formula & symmetry & case & functional & result & measured \\
\hline
orthorhombic tantalum oxide Ta$_2$O$_5$ & Pmmn & +3% biaxial strain in the (100) plane & PET-OMat-S+D3(BJ) (machine-learned potential) & volume 14.5 Å³/atom & unstrained Ta2O5 (Pmmm): volume = 12.73 Å³/atom (diffraction) \\
HfNBr & - & 2D sheet, +1% biaxial strain in its plane & PBEsol & lowest optical phonon at the zone centre (negative if imaginary) 48.73 cm⁻¹ & - \\